Simulation summary

We ran MS1 on Fe5Pt3 [I-4m2] (at 1.5 GPa) and found that its net moment is 1.9 μB per atom. We ran DFT (PBEsol) on VSi$_{2}$ [I4/mmm] (cell parameters taken from VGe$_{2}$) and found that its bulk modulus is 96 GPa. As measured, unstrained VSi2 (P6222) has a bulk modulus of 167.2 GPa (single crystal, Hill average of measured single-crystal elastic constants).